Computed values

- monoclinic Cs2AuTaS4 (C2): r²SCAN+rVV10 net magnetic moment 0.0 μB per atom
- B2 W0.5Mo0.5: DFT (PBE) density 14.56 g/cm³, energy above competing phases -10 meV/atom, cohesive energy 7.36 eV/atom, states at Fermi level 0.51 per eV per atom
- rhombohedral LuYCl6 (R-3): r²SCAN0 volume 28 Å³ per atom
- CrTi2O5 (P-1): r²SCAN+U largest atomic moment 2.44 μB, magnetisation 0.00 T, lead of parallel spins over the best other order -12 meV per magnetic atom
- tetragonal SnF4 (I4/mmm): AFQMC on the volume (with the RPA's size correction and r²SCAN+rVV10's curve) volume by AFQMC 12.73 Å³ per atom [expt.: volume 13.01 Å³/atom (diffraction)]
- tetragonal LiZnInP2 (P-4m2): HSE06 hybrid DFT calculated least direct gap 1.74 eV
- La2SiN3H (Immm): r2SCAN meta-GGA net magnetic moment 0.0 μB per atom
- Sr2CdAs2 (Cmc21): r²SCAN+rVV10 volume 29 Å³ per atom [expt.: volume 28.52 Å³/atom (150 K, diffraction)]
- orthorhombic Rb3Ni2F8 (Pmma): r²SCAN+U largest atomic moment 1.70 μB, magnetisation 0.00 T, lead of parallel spins over the best other order -47 meV per magnetic atom
- tetragonal Cs3Sr2H7 (I4/mmm): HSEsol volume 24 Å³ per atom
- antiperovskite Ca3PbO (Pm-3m): r²SCAN+rVV10 density 5.10 g/cm³, cohesive energy 4.32 eV/atom
- Re2OsRh2Al4 (I4/mmm): r2SCAN meta-GGA shear modulus 136 GPa, Young's modulus 343 GPa
- monoclinic LiCaNiF6 (C2/c): r²SCAN+U density 3.41 g/cm³, energy above competing phases 10 meV/atom
- tetragonal Rb2ScCl5 (P4/mmm): G0W0 with spin-orbit coupling calculated band gap 6.8 eV
- orthorhombic LaPaAl2 (Amm2): r2SCAN meta-GGA formation energy -0.1 eV per atom
- NiMn2Cl6 (P-1): r²SCAN+U+rVV10 formation energy -1.4 eV per atom
- Na2LiAlH6 (Fm-3m): r2SCAN meta-GGA shear modulus 31.2 GPa, Young's modulus 73 GPa
- trigonal MnInCrI6 (P-31c): r²SCAN+U+rVV10 volume 34 Å³ per atom
- matlockite PbClF: r2SCAN meta-GGA volume 20 Å³ per atom [expt.: volume 20.31 Å³/atom (diffraction)]
- rhombohedral ordered Rb0.5Li0.5SbO3 (R-3): r²SCAN+rVV10 volume 14 Å³ per atom
- InGaO3 II: HSE06 hybrid DFT calculated least direct gap 3.54 eV, density 6.73 g/cm³, energy above competing phases 0 meV/atom [expt.: InGaO3 (β-Ga2O3 type, C2/m): band gap 3.3 eV (approximate)]
- tetragonal ScNbPd2Sn2 (I-42d): HSE06 hybrid DFT calculated band gap 0.9 eV
- monoclinic LaBC2N2 (C2/m): r2SCAN meta-GGA net magnetic moment 0.0 μB per atom
- orthorhombic MoBrF2 (Immm): r²SCAN+rVV10 volume 18 Å³ per atom